Simulation summary

SevenNet-0 (machine-learned potential) predicts that hexagonal AgAl₂Cu (P-6m2) ((10-10) plane strained biaxially by +1%) has a volume of 15.6 Å^3/atom.
PBE+D3(BJ) gives beta-magnesium dichloride (P-3m1) a volumetric mass density of 2.377 g/cm3, a mean distance to the closest neighbouring atom of 2.504 Å, a lattice parameter a of 3.621 Å, a lattice parameter c of 5.855 Å and an average Cl-site bond length (3 nearest neighbors) of 2.504 Å. Measurements on it find a = 3.641, c = 5.927 Å (diffraction). Measurements on MgCl2 (rhombohedral, R-3m) find a density of 2.32 g/cm³.
PBEsol gives Na4TeO5 (P-1) (+2.4% biaxial strain in the (001) plane) a computed bandgap energy of 2.01 eV.
PBE+U predicts that orthorhombic CoK₃NiO₄ (Cmcm) has a largest atomic spin magnetic moment of 1.790 μB.
PET-OMat-S (machine-learned potential) predicts that rhombohedral BN₅Sc₂Y₂ (R3m) has a volume of 11.6 Å^3/atom.
PBEsol predicts that ZrTiSi4 (Amm2) has a ΔHf of -0.71 eV/atom.
PET-MAD-S 1.6 (machine-learned potential) gives HfZr2TiN4 (Pmm2) a ΔHf of -1.91 eV/atom.
SCAN gives hexagonal Al₂NP (P-6m2) an electron band mass of 0.16 m₀.
PW91 gives Ir3Co (Cmmm) (+1.5% biaxial strain in the (001) plane) a net magnetization of 0.00 Bohr magnetons per atom.
SevenNet-0+D3(BJ) (machine-learned potential) predicts that InCu7O4 (P2/m) (remark: doubtful: it relaxed to a cell whose proportions differ from the given one's by over 8%) has a ΔHf of -0.42 eV/atom.
PBEsol predicts that orthorhombic In₂N₅Sc₂Y (Imm2) has a ΘD (elastic) of 597.3 K.
r2SCAN+D3(BJ) predicts that hexagonal thallium metal (Tl) (P6₃/mmc) has a D(E) averaged from about 0.2 eV below to about 0.2 eV above EF of 0.413 states/eV per atom, an average electron speed at the Fermi level of 11.55 10⁵ m/s, a Hill-averaged shear modulus GH of 4.94 GPa, a Hill Young's modulus EH of 14.17 GPa, an elastic stiffness coefficient c11 of 37.03 GPa and an elastic stiffness coefficient c12 of 33.89 GPa. Experiment gives it a shear modulus of 2.71 GPa, a Young's modulus of 7.9 GPa (293 K, low reliability), a C11 of 40.8 GPa (single crystal, 300 K) and a C12 of 35.4 GPa (alpha, hcp, single crystal, 295 K, adiabatic).
PBE+D3(BJ) gives W2SSe3 (P3m1) (-1% uniaxial strain along [1-100]) a computed smallest direct gap of 1.375 eV.
MACE-MPA-0 (machine-learned potential) predicts that orthorhombic MgPbS₂ (Pmmn) (uniaxial strain ε = +2% along [100]) has a volume of 22.8 Å^3/atom.
MACE-MPA-0 (machine-learned potential) gives tetragonal Hf₂O₆PbSn (P4/mmm) a lowest ω_opt(Γ) (< 0 if imaginary) of -144.1 cm-1.
PET-MAD-S 1.6 (machine-learned potential) gives CsCl-type LiPb a volume of 22.3 Å^3/atom. In the lab, it shows a volume of 21.84 Å³/atom (diffraction).
PBE predicts that cubic NiSi₈Ti₃ (Pm-3m) has a volumetric mass density of 3.537 g/cm3, a mean distance to the closest neighbouring atom of 2.356 Å, a lattice parameter a of 5.853 Å and an average Ti-site bond length (8 nearest neighbors) of 2.637 Å.
rSCAN predicts that hexagonal AgLi₂NbO₄ (P-6m2) has a D(E) averaged from about 0.2 eV below to about 0.2 eV above EF of 0.183 states/eV per atom.
rev-vdW-DF2 predicts that tetragonal CuO₂Pb (P4/nmm) has a ΔHf of -0.87 eV/atom.
MACE-MPA-0+D3(BJ) (machine-learned potential) gives tetragonal barium yttrium tantalate (Ba₂YTaO₆) (P4/mmm) a lowest ω_opt(Γ) (< 0 if imaginary) of -175.9 cm-1.
PBE predicts that InGaAs2 (P3m1) has a ΔHf of -0.26 eV/atom.
vdW-DF-cx predicts that tetragonal Li₂PbSn (P4/mmm) has a Hill-averaged shear modulus GH of 14.49 GPa, a Hill Young's modulus EH of 38.09 GPa, an elastic stiffness coefficient c11 of 57.04 GPa, an elastic stiffness coefficient c12 of 17.72 GPa, an elastic stiffness coefficient c13 of 27.77 GPa and an elastic stiffness coefficient c33 of 47.97 GPa.
revPBE+D3(BJ) gives trigonal sulphur (S) (P3₂21) (remark: doubtful: it relaxed to a cell whose proportions differ from the given one's by over 8%) a computed bandgap energy of 1.42 eV. In experiments on S (native sulfur, Fddd), the band gap is 2.6 eV (approximate).
PBE gives cubic O₃PbSc (Pm-3m) a volume of 14.3 Å^3/atom.
PET-OMat-S (machine-learned potential) gives Sn2GeC (I212121) (remark: without LO-TO splitting) an ω_max(Γ) of 505 cm-1.
PBE gives rhombohedral CuMnTe₂ (R-3m) a computed bandgap energy of 0.00 eV.
GW (G0W0@PBE) gives tetragonal HfS₄Zr (P-4m2) a computed bandgap energy of 1.54 eV.
PBE predicts that orthorhombic AuCoFe₃Pd (Amm2) (in the unit cell of Fe₃CoPdNi) has a net magnetization of 1.66 Bohr magnetons per atom.
r²SCAN predicts that monoclinic FeNaO₆Sn₂ (C2/c) ((001) plane strained biaxially by -1.6%) (remark: not the ground state) has a volume of 13.7 Å^3/atom.
PBEsol predicts that SnGe (I-4m2) has a lattice parameter a of 5.433 Å, a lattice parameter c of 3.064 Å, a volumetric mass density of 7.026 g/cm3 and a mean distance to the closest neighbouring atom of 2.823 Å.
PBE predicts that monoclinic Ag₃In₂Sn₂ (C2/m) (strained +0.75% in shear between [100] and [010]) has a D(E) averaged from about 0.2 eV below to about 0.2 eV above EF of 0.345 states/eV per atom, a strain energy Es of -0.056 meV/atom and a τ of 0.045 GPa.
vdW-DF-cx predicts that rhombohedral FeLi₂Mn₃O₈ (R3m) has a net magnetization of 0.27 Bohr magnetons per atom.